Crystal, Symmetry, System, Method, Remark, Average volume per atom [A^3/atom], experiment
Mg2ZnSe2Te, Immm, -, LDA, -, 21, -
hexagonal ScGaO3, "P6_3/mmc, hexagonal", +1% biaxial strain in the (0001) plane, PET-OMat-S (machine-learned potential), -, 11, -
hexagonal TaPbS2, "P6_3/mmc, hexagonal", -, PET-OMat-S (machine-learned potential), -, 22, -
Co3NiSi8, C2/m, -, GGA-PBE, -, 13, -
rhombohedral AlGaZnO4, "R3m, rhombohedral", -, GGA-PBE, -, 11, -
monoclinic W3Mo2, "C2/m, monoclinic", +1% biaxial strain in the (010) plane, PET-OMAD-S (machine-learned potential), -, 16, -
CoPd, R-3m, at 6 GPa, MEAM (force field), -, 13, -
monoclinic HfZrTi2Si4, "Pm, monoclinic", +3% uniaxial strain along [001], PET-OMAD-S (machine-learned potential), -, 16, -
sinoite (Si2N2O), -, -, PET-MAD-S 1.6 (machine-learned potential), -, 12, volume = 11.81 Å³/atom (diffraction)
orthorhombic BaSrZr2O6, "Fmm2, orthorhombic", -, PET-MAD-S 1.6+D3(BJ) (machine-learned potential), "doubtful: the cells may differ in a second way, such as a distortion that only some of them made, so their differences needn't come from the stated change", 14, -
HfMoN2, P-6m2, +0.75% biaxial strain in the (0001) plane, GGA-PBEsol, -, 11, -
Tm3Fe11B4, P6/mmm, -, GGA-PBE, -, 12, -
trigonal B2NP, "P3m1, trigonal", -, rev-vdW-DF2, -, 11, -
hexagonal NbW3Se8, "P-6m2, hexagonal", +2% biaxial strain in the (0001) plane, r²SCAN+rVV10, -, 22, -
MgO, Fm-3m, -, GGA-PBE, -, 10, "volume = 9.35 Å³/atom (300 K, diffraction)"
tetragonal CaMgTe2Se8, "I-4, tetragonal", -, GGA-PBEsol, -, 26, -
YSc4GaN6, Cm, -, PET-OMat-S (machine-learned potential), -, 12, -
cubic Ca3Pb, "Pm-3m, cubic", -, r²SCAN, -, 32, -
rhombohedral La2V6Co11, "R-3m, rhombohedral", -, GGA-PBE, -, 14, -
tetragonal CdSnO2, "P4mm, tetragonal", -, LDA, -, 16, -
RbTl2Bi, Fm-3m, +1.6% biaxial strain in the (001) plane, CHGNet 0.3.0 (machine-learned potential), -, 36, -
tetragonal HfSnS4, "I4_1/a, tetragonal", -, PET-OMat-S (machine-learned potential), -, 21, -
wurtzite AlP, -, at 1 GPa, MACE-MPA-0 (machine-learned potential), -, 21, -
hexagonal MgAu2Al, "P6_3/mmc, hexagonal", -, r²SCAN, -, 18, -
Cd2SSe, P4/mmm, +1.6% uniaxial strain along [001], PBEsol+D3, -, 21, -
TiMoN2, P-6m2, -, r²SCAN, -, 10, -
cubic LiAg3Cl4, "P-43m, cubic", -2% biaxial strain in the (001) plane, CHGNet 0.3.0 (machine-learned potential), -, 26, -
monoclinic V3Mn3Pb2, "Pm, monoclinic", -, MACE-MPA-0 (machine-learned potential), -, 16, -
cubic Mg4SnSiO8, "F-43m, cubic", -, SevenNet-l3i5 (machine-learned potential), -, 11, -
hexagonal Ni2SnBi, "P-6m2, hexagonal", -, GGA-PBEsol, -, 18, -
CdCl2-type MgCl2, -, +2.4% biaxial strain in the (0001) plane, r²SCAN+D4, -, 23, unstrained MgCl2 (R-3m): volume = 21.88 Å³/atom (diffraction)
Ge3SiO8, Cmmm, +1.5% biaxial strain in the (001) plane, GGA-PBE, -, 10, -